Compound; Symmetry; Case; Method; Remark; Result; experimental value
calcium chloride; R-3m, rhombohedral; -; vdW-DF-C09; -; calculated VBM–CBM gap 5.0 eV; CaCl2 (Pnnm): band gap = 10.5 eV (single crystal, XPS and quantum yield)
TiW5; Cmmm, orthorhombic; -; DFT-PBE; -; electronic density of states near the Fermi level (within about 0.2 eV) 0.489 states/eV per atom; -
Re3B; Cmcm, orthorhombic; uniaxially strained by +2% along [010]; DFT-PBE; -; "cell parameter a 2.887 Å; length of lattice vector b 9.583 Å; length of lattice vector c 7.290 Å; D_calc 18.75 g/cc; avg. NN distance rNN 2.247 Å; minimum first-shell distance around Re 2.233 Å"; "Re3B (Cmcm): a = 2.89, b = 9.313, c = 7.258 Å (diffraction, on the paper's own axes); unstrained Re3B (Cmcm): density = 19.355 g/cm³ (X-ray)"
CuSn8Sb; C222, orthorhombic; -; DFT (LDA); doubtful: it includes the strain energy of another functional's geometry; heat of formation 0.1 eV/atom; -
Cu4In; P-6m2, hexagonal; -; PBE+D4; doubtful: it includes the strain energy of another functional's geometry; heat of formation 0.3 eV/atom; -
W2ReO9; Cmmm; -; DFT-PBEsol; doubtful: it includes the strain energy of another functional's geometry; heat of formation -2.0 eV/atom; -
La2ScAlO6; C2/m, monoclinic; -; DFT-r2SCAN; -; V/N 12 Å³/atom; -
B2 IrAl; -; -; DFT-PBE; -; "average band velocity magnitude at EF 3.803 10⁵ m/s; elastic constant C44 126.7 GPa"; -
SnSe2O6; Pa-3; -; DFT-PBE; -; heat of formation -1.0 eV/atom; -
diphosphorus triselenide; -; two-dimensional structure, uniaxial strain of +1% in the sheet plane, transverse to the shortest primitive vector; DFT-PBE; doubtful: it relaxed to a cell whose proportions differ from the given one's by over 8%; "harmonic average of the effective mass of holes over crystal directions 3.124 m0; total energy per atom referenced to zero strain 0.427 meV/atom; uniaxial stress as force per unit width (positive for tension) 0.254 N/m"; -
TaPtSi2; Pmn21; -; WC; doubtful: it includes the strain energy of another functional's geometry; heat of formation -0.4 eV/atom; -
zinc aluminate spinel; -; -; revPBE; -; electron effective mass 0.34 m0; -
CsRbSc2Se4; C2/m, monoclinic; uniaxially strained by -1.5% along [001]; DFT-PBE; -; calculated VBM–CBM gap 1.3 eV; -
InAlPAs; Pmm2, orthorhombic; -; DFT-r2SCAN; without LO-TO splitting; highest-frequency Γ mode without LO–TO splitting 399 cm^-1; -
CeSn3; Pm-3m; -; DFT-r2SCAN; doubtful; average band velocity magnitude at EF 3.043 10⁵ m/s; -
TlAuNAs; R3m, rhombohedral; pressurized to 3 GPa; DFT-PBEsol; -; "cell parameter a 3.562 Å; length of lattice vector c 21.31 Å; D_calc 10.44 g/cc; avg. NN distance rNN 2.244 Å; mean first-shell distance at the As site 2.518 Å"; -
Al4PAs2Sb; Pm; +2.4% uniaxial strain along [001]; LAK; -; electron effective mass 0.32 m0; -
niobium phosphide; P6_3/mmc, hexagonal; -; DFT-r2SCAN; -; V/N 19 Å³/atom; -
Zr3Si5C8; P-4, tetragonal; under biaxial strain of +1.5% in the (100) plane, other dimensions fixed; MS2; -; calculated VBM–CBM gap 0.7 eV; -
Bi4Sb2Te9; -; two-dimensional structure, under an in-plane biaxial strain of +1%; r2SCAN+D3(BJ); doubtful; conduction band minimum below the vacuum level 4.4 eV; -
BaSrHf2O6; P4/mmm, tetragonal; uniaxially strained by +2% along [010]; DFT-PBE; -; "cell parameter a 4.198 Å; length of lattice vector c 8.314 Å; D_calc 7.686 g/cc; avg. NN distance rNN 2.249 Å; minimum first-shell distance around Hf 2.050 Å; longest center-to-vertex distance in the Hf coordination polyhedron 2.107 Å"; -
alpha-quartz germania; P3_221, trigonal; -; GW (G0W0 from PBEsol); -; calculated VBM–CBM gap 6.0 eV; band gap = 6.6 eV (hexagonal, quartz type)
NiCl2; -; sheet; revPBE; -; conduction band minimum below the vacuum level 5.2 eV; -
CrMoN2; Pmm2, orthorhombic; -; DFT-PBE; -; "electronic density of states near the Fermi level (within about 0.2 eV) 0.655 states/eV per atom; average band velocity magnitude at EF 3.358 10⁵ m/s"; -
zinc blende tantalum carbide; -; -; DFT-PBE; without LO-TO splitting; highest-frequency Γ mode without LO–TO splitting 622 cm^-1; -
CuInSSe; I2_12_12_1, orthorhombic; under biaxial strain of -4.5% in the (001) plane, other dimensions fixed; DFT (LDA); doubtful: the gap is so narrow that the bands may be crossed or inverted; calculated VBM–CBM gap 0.1 eV; unstrained CuInSSe (alloy, I-42d): band gap = 1.2 eV
Ba2ZrTiO6; Fm-3m, cubic; -; DFT-PBE; without LO-TO splitting; highest-frequency Γ mode without LO–TO splitting 749 cm^-1; -
Ag2InSn; P3m1; -1% biaxial strain in the (0001) plane; RPBE; doubtful; electronic density of states near the Fermi level (within about 0.2 eV) 0.304 states/eV per atom; -
Mn2PCl; P3m1; no spin; DFT-PBE; -; "electronic density of states near the Fermi level (within about 0.2 eV) 0.959 states/eV per atom; average band velocity magnitude at EF 1.878 10⁵ m/s"; -
PbBi; C2/m; -0.8% biaxial strain in the (001) plane; DFT-PBE; -; "electronic density of states near the Fermi level (within about 0.2 eV) 0.564 states/eV per atom; total energy per atom referenced to zero strain 0.098 meV/atom; mean in-plane normal stress in the tension-positive convention -0.040 GPa"; -
boron nitride; Fmm2, orthorhombic; -; vdW-DF-cx; -; V/N 9 Å³/atom; BN (F-43m): volume = 5.91 Å³/atom (diffraction)
tetragonal BTO; -; biaxial ε∥ = +1.6%, (110) plane; GW (G0W0 from LDA); -; calculated direct band gap 3.756 eV; unstrained BaTiO3 (tetragonal, P4mm): smallest direct gap = 3.05 eV (single crystal, 298 K, from k^2 extrapolation, optical absorption edge)